Computed values

When SnTa$_2$ (#139) is calculated with r2SCAN, from the optical spectrum, the plasma frequency of the conduction electrons is 4.41 eV.
When Mg2VWO6 (P1) is calculated with r2SCAN+U, the mean atomic volume is 10.5 Å³ per atom.
When CrB-type ScSi (Cmcm) (wavelength: 190, thickness: 10) is calculated with r2SCAN, the b* component in CIE L*a*b* color space is -4, the CIELAB chroma C*$_{ab}$ is 4, the solar absorptance of a flat surface is 50 %, the luminous transmittance in daylight (10 nm film) is 32 %, the width of the photon-energy range with indefinite permittivity is 0.42 eV and the polarization contrast in reflectance at 190 nm is 4 points.
We ran r2SCAN on the (010) face of MgAl$_2$O$_4$ (magnesium aluminum oxide) (#11) and found that its surface energy σ is 1.13 J/m^2. Experiment gives MgAl2O4 (spinel, Fd-3m) a mean surface energy of 1.8 J/m² (surface enthalpy, average over faces, derived indirectly, oxide melt solution calorimetry).
When the (10-10) AlNiTh surface (#189) (spin-unpolarized) is calculated with r2SCAN, the electron work function is 2.90 eV.
We ran r2SCAN on Hf2CoCuGe2 (P21/m) (wavelength: 633, thickness: 10) and found that its b* component in CIE L*a*b* color space is 2, its CIELAB chroma C*$_{ab}$ is 2, its solar absorptance of a flat surface is 48 %, its luminous transmittance in daylight (10 nm film) is 24 %, its width of the photon-energy range with indefinite permittivity is 0.00 eV and its polarization contrast in reflectance at 633 nm is 2 points.
When the (1-10) Ta$_3$Li$_4$TeO$_{12}$ surface (#1) is calculated with r2SCAN, the surface energy σ is 0.70 J/m^2.
When Sr2LaO3 (Immm) is calculated with r2SCAN, the phonon-limited resistivity at 300 K along the most conductive direction (r2SCAN, with any spin-orbit correction) is 29.62 μΩ cm.
We ran HSE06 on Al$_2$Cu$_2$TeS$_3$ (#5) and found that its calculated minimum direct band gap is 2.44 eV, its calculated electronic band gap E$_g$ with SOC included is 2.40 eV, its ρ$_{calc}$ is 4.06 g cm⁻³ and its ΔE vs. competing phases is 43 meV atom⁻¹.
When the (011) surface of PbCl2-type ThS2 (Pnma) is calculated with r2SCAN+rVV10, the surface energy σ is 0.85 J/m^2.
When Mg2CdSe3 (Cc) is calculated with r2SCAN+rVV10, the κ$_L$ along the highest-κ direction at 300 K (r2SCAN, BTE) is 5.81 W/mK.
When Ga-jadeite (GaNaSi$_2$O$_6$) (temperature: 300, mass of: Na, mass: 4.0) is calculated with Boltzmann equation in r2SCAN, with Na's mass set to 4, the average lattice thermal conductivity at 300 K (BTE, r2SCAN) with the atomic mass of one element changed is 9.91 W/mK, the phonon thermal conductivity κ$_{ph}$ in the highest-κ direction at 300 K, from the Boltzmann equation with r2SCAN and a modified mass for one element is 13.89 W/mK, the κ$_{lat}$ along the lowest-conductivity axis (T = 300 K, BTE, r²SCAN, mass of one atomic species changed) is 7.87 W/mK, the κ$_L$,max/κ$_L$,min at 300 K (r²SCAN, BTE, mass of one element modified) is 1.76, the isotopically pure average lattice thermal conductivity at 300 K (r2SCAN, BTE, one element's mass changed) is 9.96 W/mK and the mean fractional linewidth ⟨Γ/ω⟩ at T = 300 K from the phonon BTE (r2SCAN, one element assigned a different mass) is 1.60 %.
We ran Boltzmann equation in r2SCAN on HfTe4 (P4/mcc) (remark: without scattering by electrons; metallic, and in good metals electrons carry most of the heat; the lattice part leaves out scattering by electrons, so may be too high) and found that its electronic thermal conductivity at 300 K from the Wiedemann–Franz law (r2SCAN) is 9.30 W/mK, its κ$_L$ anisotropy (max/min) at 300 K from the r²SCAN phonon BTE is 1.63, its lowest principal lattice thermal conductivity at 300 K from the phonon Boltzmann equation with r2SCAN force constants is 2.45 W/mK and its mean phonon thermal conductivity at 300 K calculated with the r2SCAN functional is 2.97 W/mK.
We ran r2SCAN on Ba$_2$S (#129) and found that its highest magnetic moment on any atom is 0.05 μ_B, its J$_s$ is 0.00 T and its spin polarization ratio at the Fermi energy (absolute value) is 0.00 %.
We ran r2SCAN on ReMg$_3$N$_4$ (#31) and found that its shear elastic modulus is 52 GPa and its E is 137 GPa.
We ran r2SCAN+rVV10 on GaHg$_2$AgS$_4$ (#121) and found that its ΔH$_f$ is -0.41 eV/atom.
We ran r2SCAN on the (11-20) GaInAsP surface (#160) and found that its surface energy σ is 0.69 J/m^2.
We ran r2SCAN on Ni$_3$Ca$_2$O$_8$ (#12) and found that its ΔH$_f$ is -1.70 eV/atom.
When Mo$_2$Sc$_5$ (#12) is calculated with r2SCAN, the mean atomic volume is 21.4 Å³ per atom.
When Co2NbSn (Fm-3m) is calculated with r2SCAN, the highest magnetic moment on any atom is 1.45 μ_B, the J$_s$ is 0.60 T, the spin polarization ratio at the Fermi energy (absolute value) is 93 % and the energy gain of the FM state over the most stable alternative spin configuration is 85 meV per magnetic atom. Experiment gives it a saturation moment per atom of 0.13 μB (L2_1).
We ran r2SCAN on rocksalt mercuric sulfide (#225) and found that its mean atomic volume is 21.0 Å³ per atom. Experimentally, HgS (F-43m) has a volume of 25.05 Å³/atom (diffraction).
We ran r2SCAN on the (100) BaNaB$_{12}$ surface (#225) and found that its surface energy σ is 1.98 J/m^2.
When SnMgAsP (#24) is calculated with r2SCAN, the electron-phonon coupling strength calculated with r2SCAN at a hole concentration of 0.05 per atom is 0.289, the r2SCAN logarithmically averaged phonon energy ħω_log at a doping of 0.05 holes per atom is 12.8 meV, the anisotropic T$_c$ at a doping of 0.05 holes per atom (r2SCAN) is 0.0 K and the r2SCAN-calculated critical temperature for superconductivity at a hole doping level of 0.05 per atom is 0.0 K.
When NbTi$_2$Si$_2$ (#127) is calculated with r2SCAN, the mean atomic volume is 15.3 Å³ per atom.
When WMn$_3$O$_6$ (#148) is calculated with derived from Berry phases for the Born charges (r2SCAN+U), the maximum principal-axis Born charge Z* for W is 8.49 e.
When Zn$_2$Sm (#74) is calculated with r2SCAN, the plasma energy ħω_p (r2SCAN) is 3.89 eV, the ρ(300 K) for 8 nm × 8 nm wire from r2SCAN is 62.3 μΩ cm, the r2SCAN electron-phonon resistivity at 77 K in the Ziman approximation is 11.51 μΩ cm, the Drude relaxation time at 300 K (r2SCAN) is 5.7 fs, the r2SCAN phonon-limited TCR at 300 K is 0.346 % per K and the resistivity anisotropy ρ$_{max}$/ρ$_{min}$ (r2SCAN) is 1.53.
We ran r2SCAN, quasi-harmonic to first order on Ca3MoO6 (P21/c) and found that its r²SCAN orientation-averaged coefficient of linear thermal expansion at 300 K is 9.65 ×10⁻⁶ K⁻¹, its mean α$_L$ (r²SCAN, 300–1000 K) is 11.1 ×10⁻⁶ K⁻¹, its thermodynamic Gruneisen parameter γ$_{th}$ at T = 300 K from the r2SCAN meta-GGA is 1.43 and its constant-volume thermal pressure coefficient at 300 K from the r2SCAN functional is 3.65 MPa/K.
When GaZn$_2$AgS$_4$ (#31) is calculated with r2SCAN, the net magnetic moment μ is 0.00 μB per atom.
When Cd$_2$Ge$_2$AsP$_3$ (#5) is calculated with Boltzmann equation in r2SCAN+rVV10, the off-diagonal share of the lattice thermal conductivity at 300 K from r2SCAN Boltzmann transport is 0.51 %, the κ$_L$ anisotropy (max/min) at 300 K from the r²SCAN phonon BTE is 1.14, the lowest principal lattice thermal conductivity at 300 K from the phonon Boltzmann equation with r2SCAN force constants is 9.58 W/mK, the mean relative spectral width of the phonon modes at 300 K from Boltzmann transport theory at the r²SCAN level is 0.83 % and the average lattice thermal conductivity at 300 K (r2SCAN+rVV10) is 10.2 W/mK.
When Fe5Ga3Ge2 (Cmcm) is calculated with r2SCAN, Reuss's bound at 300 K, the r2SCAN Reuss-averaged bulk modulus at 300 K is 114.3 GPa.
When Ag2MgGeSe4 (I-4) is calculated with first-order quasi-harmonic phonons in HSE06 (with r2SCAN's k-mesh correction), the HSE06 volume at 300 K including vibrational effects is 26.28 Å³ per atom, the HSE06 share of the thermal expansion from γ > 0 modes offset by γ < 0 modes at 300 K is 28 %, the lattice thermal expansion coefficient (1/a)(da/dT) at 300 K using HSE06 is 14.9 ×10⁻⁶ K⁻¹, the b-axis CTE (HSE06, 300 K) is 14.9 ×10⁻⁶ K⁻¹, the HSE06 linear thermal expansivity parallel to c at T = 300 K is -6.2 ×10⁻⁶ K⁻¹ and the HSE06 minimum directional coefficient of thermal expansion α$_{min}$ at 300 K is -6.2 ×10⁻⁶ K⁻¹.
We ran HSE06 on Mg5SeS4 (C2/m) (temperature: 300, grain: 20) and found that its HSE06 κ$_{ph}$(300 K) along the crystallographic c axis from the Peierls–Boltzmann equation is 4.84 W/mK.